formula  space group  case  lab value  theory  remark  result
ZnTe  R3m, no. 160  -  ZnTe (sphalerite, F-43m): band gap 2.25 eV (at Γ)  HSE06 hybrid DFT  -  calculated energy gap 2.39 eV
Hf₄VCN₄  R3m, no. 160  -  -  DFT (PBE)  doubtful  magnetization M 0.02 μ_B/atom
GeBi₃SbS₇  P3m1, no. 156  -2% isotropic strain within the (0001) plane  -  r2SCAN meta-GGA  -  calculated energy gap 0.80 eV
In₆WO₁₂  R3̄, no. 148  +3% isotropic strain within the (0001) plane  -  DFT-LDA  -  conduction-band effective mass 0.24 m_e
Si₃CO₈  Cmmm, no. 65  -  -  SevenNet-l3i5 (machine-learned potential)  doubtful: it relaxed to a cell whose proportions differ from the given one's by over 8%  atomic volume 8.0 Å³/atom
ZrTiO4  I-4m2  -  ZrTiO4 (alloy, Pbcn): band gap 3.65 eV (diffuse reflectance at room temperature)  HSE03  -  calculated energy gap 3.49 eV
Hg2ZnTe3  C2  -  -  HSE06@PBE  -  calculated energy gap 0.78 eV
ordered In₀.₅Ga₀.₅S  -  sheet  -  DFT (PBEsol)  -  unit cell dimension a 3.702 Å; avg. NN distance rNN 2.430 Å; vertical height h between the lowest and highest atoms 4.911 Å
hexagonal La₂O₃  P3̄m1, no. 164  +1.5% isotropic strain within the (0001) plane  unstrained La2O3 (Ia-3): volume 18.62 Å³/atom (diffraction)  PET-OMAD-S (machine-learned potential)  doubtful: it relaxed to a cell whose proportions differ from the given one's by over 8%  atomic volume 16.1 Å³/atom
LiPdGa₂  Fm3̄m, no. 225  -  volume 13.87 Å³/atom (diffraction)  DFT (PBEsol)  -  atomic volume 14.1 Å³/atom
α-AlAsO₄  -  -  -  PBE+D3(BJ)  -  conduction-band effective mass 0.62 m_e
ZrMnSi₂  Pmn2₁, no. 31  -  -  r2SCAN meta-GGA  doubtful: it includes the strain energy of another functional's geometry  enthalpy of formation -0.52 eV per atom
ordered Mg₀.₄Zn₀.₆O  Cm, no. 8  -1.2% isotropic strain within the (001) plane  -  r2SCAN meta-GGA  -  unit cell dimension a 10.54 Å; unit-cell parameter b 3.194 Å; lattice parameter c 7.910 Å; density ρ 4.597 g/cm^3; avg. NN distance rNN 1.961 Å; shortest bond length from O to its first coordination sphere 1.952 Å
rock-salt ScN  -  under 15 GPa pressure  ScN (rock salt, Fm-3m) at ambient pressure: band gap 1.2 eV (ARPES)  r2SCAN meta-GGA  -  calculated energy gap 0.21 eV
SrPd2Sb2  I4/mmm  on the lattice of SrPd2Ge2  -  r2SCAN meta-GGA  -  avg. NN distance rNN 2.703 Å; mean distance d_avg of the 5 nearest atoms from the Sb site 2.555 Å
Ba2ScTaO6  P4/mmm  P4/mmm order with 67% unlike pairs  Ba2ScTaO6 (Fm-3m): band gap 4.66 eV (powder, diffuse reflectance)  HSEsol  -  calculated energy gap 4.30 eV